First-principles data

DFT (PBEsol) gives Sn-site In (site 4 of 6) in trigonal Pd₆NiAu₂Sn₆ intermetallic (space group P3m1) (site fraction 1/18) a density of states within about 0.4 eV of the Fermi energy of 0.413 states/eV per atom.
DFT (PBEsol) predicts that CsCl-type cobalt monosilicide (space group Pm3̄m) has a density of states within about 0.4 eV of the Fermi energy of 0.690 states/eV per atom, a spin polarisation near the Fermi level of -36.47 % and a maximum local spin moment of 0.502 μB.
MACE-MPA-0 (machine-learned potential) predicts that monoclinic Ge₂K₂PbSe₄ (space group C2/m) has a Debye characteristic temperature from elastic data of 139.7 K.
PET-OMat-S (machine-learned potential) gives monoclinic AsAuTe₄ (space group C2/m) (remark: without LO-TO splitting) an ω_max(Γ) of 160 cm^-1.
r2SCAN-L predicts that Sn-site Cu in orthorhombic Sr₃Sn₂O₇ (strontium tin oxide) (space group Cmcm) (site fraction 1/4) (remark: doubtful: it includes the strain energy of another functional's geometry) has a substitution energy of 5.12 eV.
hybrid DFT (HSE06) gives a neutral vacancy on the N sublattice (next to 1 Al, 2 B and 1 In) in orthorhombic AlB₂InN₄ (space group Pmm2) (32-atom cell, μi = μi(pure element)) (remark: doubtful: it includes the strain energy of another functional's geometry) a formation enthalpy of 1.24 eV.
hybrid DFT (HSE06) predicts that the (010) facet of orthorhombic cadmium telluride (CdTe) (space group Pbca) (d_slab = 9.2 Å) has a theoretical band-gap energy of 2.41 eV. In experiments on bulk CdTe (F-43m), the band gap is 1.56 eV (bulk).
MS-PBEl gives the (100) facet of orthorhombic Ti₃B₄ (titanium boride) (space group Immm) (d_slab = 4.5 Å) a theoretical band-gap energy of 0.00 eV.
DFT (PBEsol) predicts that Hf2Zr2C (space group C2/m) has an atomic volume of 18.6 Å^3/atom.
hybrid DFT (HSE06) predicts that the (010) facet of orthorhombic La₂CuSn₆ intermetallic (space group Amm2) (d_slab = 8.9 Å) has a work function of 3.99 eV.
hybrid DFT (HSE06) predicts that hexagonal Ca₅Ir₃O₆S₆ (space group P6̄2m) (remark: doubtful) has an atomic volume of 17.3 Å^3/atom.
HISS gives a nanosheet of monoclinic GeSe₂Sn (space group P2₁/c) (2-layer) a theoretical band-gap energy of 1.79 eV.
hybrid DFT (HSE06) gives the (110) facet of tetragonal Ti₂RuNiSb₂ (titanium ruthenium nickel antimonide) (space group I4̄2d) (d_slab = 4.2 Å) a theoretical Eg^dir of 0.771 eV.
HSEsol gives Sn3Ge2Si (space group I-4m2) a theoretical Eg^dir of 0.254 eV.
DFT (r2SCAN) predicts that Ta-site vanadium in rhombohedral C₂N₂TaTi₃ (space group R3̄m) (site fraction 1/4) has a substitution energy of 0.40 eV.
r2SCAN+SOC predicts that Zr-site Ti (site 3 of 3) in monoclinic C₃N₂Zr₅ (space group C2/m) (site fraction 1/15) has a density of states within about 0.4 eV of the Fermi energy of 0.230 states/eV per atom.
hybrid DFT (HSE06) predicts that the (101̄0) facet of hexagonal ScCuIn intermetallic (space group P6̄2m) (d_slab = 12.7 Å) has a density of states within about 0.2 eV of the Fermi energy of 0.406 states/eV per atom.
vdW-DF-cx predicts that Li-site Pb in h-lithium manganese borate (site fraction 1/6) (remark: not the ground state) has a total spin magnetic moment of the cell of 29 μB and a maximum local spin moment of 4.413 μB.
HSE03 gives the (100) facet of tetragonal MgSSe₂Zn₂ (space group I4̄m2) (d_slab = 6.0 Å) an ionization potential (IP) of 6.32 eV.
hybrid DFT (HSE06) gives Pb substituting for Cu in MgCu2SiS4 (space group Pmn21) (1 in 8) a theoretical largest energy gap near the Fermi level of 2.108 eV and a theoretical occupied-unoccupied gap of 0.000 eV. Experiment gives undoped MgCu2SiS4 (Pmn21) a band gap of 3.2 eV (powder, UV/Vis/NIR diffuse reflectance).
r2SCAN+SOC predicts that a neutral Zr vacancy in ZrNi4Ga (space group F-43m) (24-atom cell, from the pure elements) has a formation enthalpy of 3.10 eV.
r2SCAN+rVV10 gives tetragonal Co₂PtNi₂Al₅ intermetallic (space group P4/mmm) an atomic volume of 12.0 Å^3/atom.
AK13 gives Ba substituting for K in KV3O8 (space group P21/m) (1 in 4) a total spin magnetic moment of the cell of 1 μB and a maximum local spin moment of 0.841 μB.
r2SCAN+D3(BJ)-ATM+SOC gives the (110) surface of Nb3W4Mo (space group P4mm) (11.2 Å film) (remark: doubtful: it includes the strain energy of another functional's geometry) a surface energy of 3.25 J/m^2.
hybrid DFT (HSE06) predicts that In-site Sn (4-fold site) in tetragonal indium monotelluride (site fraction 1/16) has a maximum local spin moment of 0.125 μB.
DFT-LDA predicts that a neutral vacancy on the Co sublattice (4-fold site) in cubic Ti₄Co₇Ge₆ (titanium cobalt germanide) (space group Im3̄m) (34-atom cell, μi = μi(pure element)) (remark: doubtful: it includes the strain energy of another functional's geometry) has a formation enthalpy of 1.80 eV.
r2SCAN+rVV10 gives a neutral Sc antisite on the Mn site in orthorhombic ScMnAl intermetallic (space group Imma) (36-atom cell, μi = μi(pure element)) (remark: doubtful: it includes the strain energy of another functional's geometry) a formation enthalpy of -3.75 eV.
DFT (r2SCAN) gives the (010) facet of monoclinic Cd₂PbSeTe₂ (space group Cm) (d_slab = 4.5 Å) an EA of 3.34 eV.
hybrid DFT (HSE06) gives the (010) facet of orthorhombic gadolinium monosilicide (GdSi) (space group Pnma) (d_slab = 7.7 Å) a theoretical band-gap energy of 0.00 eV.
DFT (r2SCAN) predicts that the (110) surface of Ba5Mg (space group P4/mmm) (6.1 Å film) has a surface energy of 0.32 J/m^2.
DFT (r2SCAN) predicts that the (110) surface of Y2CuGa (space group P4/mmm) (12.1 Å film) has a density of states within about 0.2 eV of the Fermi energy of 0.693 states/eV per atom.
DFT (r2SCAN) predicts that the (001) facet of pyrite-type iron ditelluride (space group Pa3̄) (d_slab = 12.4 Å) has an ionization potential (IP) of 4.92 eV.